DFT results

According to PBEsol, tetragonal SnGeAs₂ [I4̄2d] (with the lattice vectors of ZnGeAs₂) has a mean distance to the nearest neighbour of 2.393 Å and a mean distance from the Sn site to its 4 nearest neighbours of 2.547 Å.
At the r2SCAN+rVV10 level, Sc3Co6AlIn2 [C2/m] shows a formation energy of -0.2 eV per atom.
At the HSE06 level, tetragonal Ba₄Mn₄Sn₃Ge [I4mm] (remark: not the ground state; doubtful) shows a formation energy of -0.5 eV per atom.
At the LDA level, monoclinic NaCdGaTe₃ [Cm] shows a mean electron effective mass of 0.11 electron masses.
According to r2SCAN, CsRb3Na4Se2Te2 [I4mm] has a density of 3.537 g/cm³, a mean distance to the nearest neighbour of 3.227 Å, a lattice constant a of 7.148 Å, a lattice constant c of 16.43 Å, a mean distance from Rb to its 9 nearest neighbours of 3.784 Å and a mean distance from Cs to its 9 nearest neighbours of 3.732 Å.
According to r2SCAN, hexagonal KIO₃ [P6₃] has a volume of 24 Å³ per atom. Experimentally, KIO3 (P1) has a volume of 17.76 Å³/atom (diffraction).
At the PBEsol level, K2SCl6 [Fm-3m] shows a hole mass (harmonic mean over directions) of 1.849 m_e, a shear modulus (Hill average) of 8.85 GPa, a Young's modulus (Hill average) of 22.47 GPa, an elastic constant C11 of 24.91 GPa and an elastic constant C12 of 11.88 GPa.
According to SCAN, tetragonal ZnSnP₂ [P4̄m2] has a volume of 22 Å³ per atom.
According to r2SCAN+D4+SOC, CsAuTe2Se [C2/c] has a mean electron effective mass of 0.86 electron masses.
At the HSE06 level, tetragonal Nb₂TaIr [P4₂/mmc] shows a volume of 17 Å³ per atom.
According to M06-HF, trigonal MgZn₂S₃ [P3m1] has a calculated band gap of 8.5 eV.
According to PBEsol, cubic MgZrIrGa [F4̄3m] has a calculated band gap of 1.0 eV.